Simulation summary

Calculations on CdScAlSe2Te2 [C2] with DFT-PBEsol yield a computed bandgap energy of 1.03 eV. Calculations on MnS2 [Fmm2] with DFT-PBEsol yield a computed bandgap energy of 0.00 eV. As measured, MnS2 (Pa-3) has a band gap of 2.0 eV (approximate value quoted from Zhou et al.).